formula & space group & case & method & volume [Å3/atom] & measured \\
\hline
Hg3Zn2Se5 & R3m, no. 160 & - & LDA & 26 & - \\
TiVSi & P4/nmm, no. 129 & -1% uniaxial strain along [100] & PBEsol & 14 & - \\
CaLiAuAl & Cmc21, no. 36 & - & r2SCAN+SOC & 21 & - \\
Cu2Si & Immm & - & r2SCAN+D3(BJ) & 12 & - \\
MgGeS2 & P63mc, no. 186 & - & r2SCAN+rVV10 & 23 & - \\
BiGaF6 & R-3, no. 148 & +1% biaxial strain in the (11-20) plane & PBE0+SOC & 17 & - \\
RaCaSe2 & R-3m & - & PBEsol & 31 & - \\
CuAuCdGeS3Te & P1 & - & r²SCAN & 23 & - \\
MgZn2O3 & I-4m2, no. 119 & - & PET-OMat-S (machine-learned potential) & 12 & - \\
Ti2Pt2PbSi & R3m, no. 160 & - & revTPSS & 19 & - \\
ScAlN2 & R-3m, no. 166 & - & PBE0 & 10 & - \\
Ca2HfZrP4 & P2/m, no. 10 & - & r²SCAN & 21 & - \\
ScInAlN3 & P3m1 & -1% biaxial strain in the (0001) plane & PBEsol & 11 & - \\
GaAl3P3Sb & Cm, no. 8 & - & LDA & 22 & - \\
Ag2HgPbS2Te2 & Fmm2, no. 42 & - & LDA & 28 & - \\
Ag2ZnSiSSe3 & Cm, no. 8 & - & BEEF-vdW & 25 & - \\
SiGeCl4 & Pmn21, no. 31 & - & LDA & 26 & - \\
LaY3O & P4/mmm, no. 123 & - & PBEsol & 24 & - \\
fluorite-type PtAl2 & - & -1.2% uniaxial strain along [001] & OFR2 & 17 & unstrained PtAl2 (Fm-3m): volume 17.20 Å³/atom (diffraction) \\
Ti2NbNi & Cmmm & - & r2SCAN+rVV10 & 15 & - \\
SrCaAuP & F-43m & - & HSE06 & 25 & - \\
AcRhH6 & R-3m & -1% biaxial strain in the (0001) plane & HSE06 & 10 & - \\
Au2SnSTe2 & P3m1, no. 156 & - & PET-MAD-S 1.6 (machine-learned potential) & 24 & - \\
Y2PTe & R-3m, no. 166 & - & SCAN & 26 & - \\